Calculations on ordered Cd$_{0.6}$Zn$_{0.4}$Se$_{0.2}$Te$_{0.8}$ (Cm, #8) with Hartree-Fock yield a calculated band gap of 7.1 eV.
Calculations on the orthorhombic LuFeO$_{3}$ (0 0 1) surface (thickness t = 10.1 Å) with HSE06 yield a calculated band gap of 2.4 eV. When bulk LuFeO3 (orthorhombic perovskite, Pnma) is measured, the optical gap is 2.06 eV (powder, direct-transition Tauc fit, UV-vis absorbance).
Calculations on the (1 0 0) facet of Nb-Rh compound NbRh$_{5}$ (Cmmm, #65) (thickness t = 5.7 Å) with HSE06 yield a calculated band gap of 0.0 eV.
With HSE06, we obtain for antimony sesquioxide (P2$_{1}$/c, #14) a calculated band gap of 3.2 eV. As measured, Sb2O3 (phase not stated) has a band gap of 4.2 eV.
With HISS+SOC, we obtain for the BNbO$_{4}$ (1 1 0) surface (F$\bar{4}$3m, #216) (thickness t = 5.4 Å) a calculated band gap of 2.0 eV.
With r²SCAN+rVV10, we obtain for SnGe$_{2}$ZnO$_{4}$ (Pm, #6) a calculated band gap of 0.9 eV.
With HSE12s, we obtain for the (100) surface of BaZrN2 (P4/nmm) (8.3 Å film) a calculated band gap of 2.1 eV. When bulk BaZrN2 (P4/nmm) is measured, the band gap is 1.97 eV (polycrystal, optical absorption edge).
With DD-RSH-CAM, we obtain for ordered KInAs$_{0.25}$P$_{0.75}$ (P1, #1) a calculated band gap of 1.2 eV.
Calculations on hafnium titanium nitride (Hf$_{5}$TiN$_{5}$) (C2/m, #12) with HSE06 yield a calculated band gap of 0.0 eV.
With HSE06, we obtain for a two-dimensional (2D) nanosheet of germanium(II) iodide (P$\bar{3}$m1, #164) (thickness of 4 layers) a calculated band gap of 2.6 eV.
Calculations on the (10$\bar{1}$0) facet of Sc-Ru-Sn compound ScRu$_{3}$Sn$_{2}$ (P$\bar{3}$m1, #164) (thickness t = 11.7 Å) with r2SCAN yield a calculated band gap of 0.0 eV.
With PBEsol, we obtain for the (100) surface of ScRu4Sn6 (I-42m) (10.2 Å film) a calculated band gap of 0.0 eV.
With HSEsol+SOC, we obtain for the (1 0 0) facet of rubidium magnesium antimonide (RbMgSb) (P4/nmm, #129) (thickness t = 7.3 Å) a calculated band gap of 1.1 eV.
Calculations on the (10-10) surface of Mo2GaC MAX phase (P63/mmc) (10.5 Å film) with HISS yield a calculated band gap of 0.0 eV. Measurements on bulk Mo2GaC (P63/mmc) find a band gap of 0 eV (a metal, no gap).
Calculations on the (0 0 1) facet of V-Pd compound V$_{2}$Pd$_{5}$ (C2/c, #15) (thickness t = 10.5 Å) with HISS yield a calculated band gap of 0.0 eV.
With rev-vdW-DF2, we obtain for Sr3PbO5 (P-43m) a calculated band gap of 0.6 eV.
Calculations on the (0 1 0) facet of Pd-Ni-Sn compound PdNiSn (P2$_{1}$/m, #11) (thickness t = 9.4 Å) with HSE06 yield a calculated band gap of 0.0 eV.
Calculations on the (0 0 1) facet of Ca-Mg-Au compound CaMg$_{4}$Au$_{2}$ (P4$_{2}$/mnm, #136) (thickness t = 11.1 Å) with r²SCAN+SOC yield a calculated band gap of 0.0 eV.
With PBEsol, we obtain for Pb$_{2}$CdSe$_{2}$Te (P$\bar{3}$m1, #164) a calculated band gap of 0.3 eV.
With vdW-DF3-opt1, we obtain for a (001) thin film of cadmium tin selenide (CdSn$_{4}$Se$_{5}$) (film thickness ~15 Å, {100}-oriented with respect to the parent cubic axes, S in place of the outermost Se) a calculated band gap of 0.0 eV.
Calculations on the ordered In$_{0.75}$Ga$_{0.25}$P$_{0.25}$Sb$_{0.75}$ (11$\bar{2}$0) surface (R3m, #160) (thickness t = 6.6 Å) with HSE06 yield a calculated band gap of 0.8 eV.
With LDA, we obtain for the (1 0 1) facet of Mo-Co-Al compound MoCo$_{3}$Al$_{2}$ (P4/mmm, #123) (thickness t = 10.5 Å) a calculated band gap of 0.0 eV.
With rVV10, we obtain for Ir2I5Br (Cm) a calculated band gap of 1.0 eV.
With MVS, we obtain for barium copper silver oxide (BaCuAgO$_{2}$) (C2/c, #15) a calculated band gap of 2.1 eV.
With PBEsol, we obtain for the (10$\bar{1}$0) facet of Ba-La-Ag compound Ba$_{2}$LaAg$_{6}$ (P6/mmm, #191) (thickness t = 21.6 Å) a calculated band gap of 0.0 eV.
With HSE06+D3, we obtain for MoSTe (Pmmn, #59) a calculated band gap of 1.3 eV.
With r2SCAN, we obtain for the (1 0 0) facet of Ca-Cu-Sn compound CaCuSn (P4/nmm, #129) (thickness t = 8.9 Å) a calculated band gap of 0.0 eV.
Calculations on Ge$_{2}$SbAsF$_{10}$ (P1, #1) with LC-ωPBE yield a calculated band gap of 10.9 eV.
Calculations on BaBiS$_{2}$F (P4/nmm, #129) with HISS+SOC yield a calculated band gap of 0.9 eV.
With HSE06, we obtain for a (110) thin film of Mg-Y-Ag compound MgY$_{2}$Ag (~10 Å thick, outermost Ag replaced by Cu) a calculated band gap of 0.0 eV.
With HSE06, we obtain for Mo2STe3 (Pmn21) a calculated band gap of 1.1 eV.
Calculations on the (0 0 1) facet of Pd-Cu-Al compound Pd$_{6}$CuAl$_{2}$ (Fmmm, #69) (thickness t = 18.2 Å) with r2SCAN yield a calculated band gap of 0.0 eV.